DFT results

AgBi₂InS₅ (Cmc2₁) by r²SCAN shifted to the HSE06 gap + SOC -> index of refraction along a at a wavelength of 589 nm 3.74, b-axis refractive index at 589 nm 3.71, RI at 589 nm (along c) 3.54
Y₆TiBi₂ (P6̄2m) by r²SCAN+rVV10 -> Drude plasma frequency 1.53 eV, square root of the mean-square Fermi velocity 1.86 ×10⁵ m/s, ρλ 42.1 ×10⁻¹⁶ Ω m², plasma frequency along the direction where it is lowest 1.21 eV, largest principal value of ωp 2.02 eV, product of resistivity and electron mean free path along the most favourable axis 24.9 ×10⁻¹⁶ Ω m²
Ta₂NbSi₂ (P4/mbm) by r²SCAN -> calculated VBM–CBM gap 0.00 eV
Pt₇Ga₃ (C2/m) by r²SCAN -> perceptual lightness L* 80, CIELAB red-green coordinate a* -2, b* 2, metric chroma C*ab 3
NdSe₂ (neodymium diselenide) (P2₁/c) by r²SCAN+rVV10 -> average QTAIM atomic volume of Nd 19.0 Å^3, average QTAIM atomic volume of Se 27.6 Å^3
C₉H₁₀CuN₆O (P1̄) by HSE06 -> size of the largest magnetic moment inside any copper atomic sphere 0.69 μB
La₈RuZn₂ (C2/m) by r²SCAN -> electronic density of states at the Fermi level N(EF) 1.10 per eV per atom
RbHgCl₃ (C2/m) by r²SCAN+rVV10 -> average QTAIM atomic volume of Rb 26.9 Å^3, average QTAIM atomic volume of Hg 23.8 Å^3, average QTAIM atomic volume of Cl 32.0 Å^3
Ti₄AuC₂P (P6̄m2) by r²SCAN -> ε″ (interband, 3 eV) 15, ε″ (interband, 5 eV) 12
CaInUCl₆ (P3̄1c) by HSE06 -> calculated minimum direct band gap 3.06 eV
Cs₂GeOSeS (C2/m) by r²SCAN+rVV10 -> average Bader charge of Cs 0.82 e, average Bader charge of Ge 1.73 e, average Bader charge of O -1.30 e, average Bader charge of Se -0.98 e, average Bader charge of S -1.08 e
CrRu₂Ir (P4/mmm) by r²SCAN -> bare intraband plasma frequency ħω_p 7.19 eV, Q_LSP (−ε′/ε″) at 633 nm 0.08, solar-weighted absorptance of an optically thick sample 29 %, visible light transmittance of a 10 nm film 10 %, spectral width of the hyperbolic regime 0.00 eV, average interband contribution to Im(ε) in the 800–2500 nm range 55
SrPd2Ga3 (Cmcm) by r²SCAN -> electron occupation of the 4d subshell per palladium atom 9.3, occupied Pd 4d band center relative to the Fermi level -3.63 eV, electron occupation of the 4s subshell per gallium atom 1.2, occupied Ga 4s band center relative to the Fermi level -6.72 eV, electron occupation of the 4p subshell per gallium atom 2.3, occupied Ga 4p band center relative to the Fermi level -3.13 eV
Y₇Rh₂S₂ (Imm2) by r²SCAN -> optical dielectric constant (real part, 633 nm) -0.58, imaginary dielectric function ε2(633 nm) 12
MnPdSb₄ (P2/m) by r²SCAN -> electronic density of states N(EF) with SO coupling 0.35 per eV per atom
TiAs2 (C2/m) by r²SCAN -> ε″ (interband, 3 eV) 20, ε″ (interband, 5 eV) 12
La₂CoGa₁₀ (I4/mmm) by r²SCAN -> electron occupation of the 4s subshell per gallium atom 1.0, occupied Ga 4s band center relative to the Fermi level -6.77 eV, electron occupation of the 4p subshell per gallium atom 2.1, occupied Ga 4p band center relative to the Fermi level -3.61 eV
RbTe₂F₉ (P1̄) by r²SCAN+rVV10 -> electron occupation of the 4p subshell per rubidium atom 6.0, occupied Rb 4p band center relative to the valence band maximum -7.34 eV, electron occupation of the 5s subshell per tellurium atom 1.6, occupied Te 5s band center relative to the valence band maximum -7.45 eV, electron occupation of the 5p subshell per tellurium atom 1.5, occupied Te 5p band center relative to the valence band maximum -4.51 eV
BaLaCuS₃ (Pnma) by r²SCAN+rVV10 -> occupied Cu 3d band center relative to the valence band maximum -1.61 eV, electron occupation of the 3p subshell per sulfur atom 5.0, occupied S 3p band center relative to the valence band maximum -2.53 eV
KMgPO4·H2O (Pmn21) by r²SCAN -> average Bader charge of K 0.88 e, average Bader charge of Mg 1.77 e, average Bader charge of H 0.63 e, average Bader charge of P 3.86 e, average Bader charge of O -1.55 e
C₂₈H₂₄N₂S₂ (P1̄) by r²SCAN+rVV10 -> energy separation ΔE to the next valence band 0.30 eV
MnCrWO6 (P-1) by r²SCAN+U -> net magnetic moment μ 0.00 μB/atom
RbAuI₂Br (C2/m) by r²SCAN+rVV10 -> energy above the convex hull 0.0 meV/atom, atomization energy per atom 2.63 eV/atom, density 5.54 g cm⁻³, ΔEf with SOC -0.812 eV/atom
EuZrAs₂ (R3̄m) by r²SCAN -> N_5d(EF) of Eu in states/(eV·Eu atom) 0.098, N_4f(EF) of Eu in states/(eV·Eu atom) 1.20, N_4d(EF) of Zr in states/(eV·Zr atom) 0.24, N_4s(EF) of As in states/(eV·As atom) 0.001, N_4p(EF) of As in states/(eV·As atom) 0.11
Sr₃CdPdO₆ (R3̄c) by r²SCAN -> average QTAIM atomic volume of Sr 16.1 Å^3, average QTAIM atomic volume of Cd 15.8 Å^3, average QTAIM atomic volume of Pd 10.5 Å^3, average QTAIM atomic volume of O 13.4 Å^3
Sr₆AsN₂Cl₃ (C2/m) by HSE06 -> calculated minimum direct band gap 2.51 eV, calculated Eg (with SOC) 2.50 eV
Sr2CaMgSe4 (P2/m) by r²SCAN+rVV10 -> CBM effective mass 0.44 m_0
Bi2Se3 (R-3c) by r²SCAN+rVV10 -> effective mass of electrons in the (001) plane 0.26 m_0, c-axis electron effective mass 0.25 m_0; vs experiment: Bi2Se3 (R-3m): electron mass 0.124 m_e (in the basal plane, conduction band at Gamma); Bi2Se3 (rhombohedral, R-3m): electron mass 0.3 m_e (along c, parabolic fit to earlier experimental kz dispersion)
BaSrAu2 (Amm2) by r²SCAN -> C44 15.9 GPa, C55 18.9 GPa, C66 19.4 GPa
La₂Ni₄InAs₃ (P4̄m2) by r²SCAN -> volume-specific absorption cross-section σ_abs/V of a small sphere in H₂O (400–700 nm) 17 μm²/μm³, volume-specific absorption cross-section σ_abs/V of a small sphere in H₂O (700–1350 nm) 8.4 μm²/μm³
CuGa₂Se₄ (P4̄2m) by r²SCAN -> ε″ (interband, 0.5 eV) 8.7, ε″ (interband, 0.75 eV) 4.2, ε″ (interband, 1 eV) 1.8, ε″ (interband, 1.25 eV) 1.2, ε″ (interband, 1.5 eV) 1.6, ε″ (interband, 2 eV) 1.4
K3AuPb4 (Pmmn) by r²SCAN -> energy above the convex hull 0.0 meV/atom, atomization energy per atom 2.52 eV/atom, density 6.23 g cm⁻³, ΔEf with SOC -0.376 eV/atom